At the r2SCAN level, Zn2AlGe2As5 (space group C2) shows a heat of formation of -0.3 eV/atom. At the r2SCAN level, LaNi2Sn2 (space group I4/mmm) shows a ρ of 7.88 g/cm³, a formation energy ΔEcp relative to the most competing phases of 45 meV atom⁻¹, a cohesive energy Ec of 4.48 eV/atom and a DOS at EF of 0.75 per eV per atom. According to r2SCAN, NdIrSb (space group P63mc) has a ρ of 11.18 g/cm³, a formation energy ΔEcp relative to the most competing phases of 33 meV atom⁻¹ and a DOS at EF of 0.38 per eV per atom. According to r2SCAN, CrBr2 (space group C2/m) has a heat of formation of -1.0 eV/atom. Measurements on it find a formation enthalpy of -72.2 kcal/mol (monoclinic, 298 K). According to PBE, sodium orthothioborate (space group C2/c) has a heat of formation of -1.0 eV/atom. According to rev-vdW-DF2, RbHSO3 (space group R3m) has a ρ of 3.07 g/cm³ and a formation energy ΔEcp relative to the most competing phases of 100 meV atom⁻¹. At the r2SCAN+rVV10 level, LiAsSe2 (space group P21/c) shows a calculated bandgap energy of 0.9 eV. In experiments on LiAsSe2 (Cc), the band gap is 1.06 eV (powder). According to PBE, PtPb4 (space group P4/nbm) has a mean atomic volume of 28 Å^3/atom. Experimentally, PtPb4 (P4/nbm) has a volume of 26.55 Å³/atom (diffraction).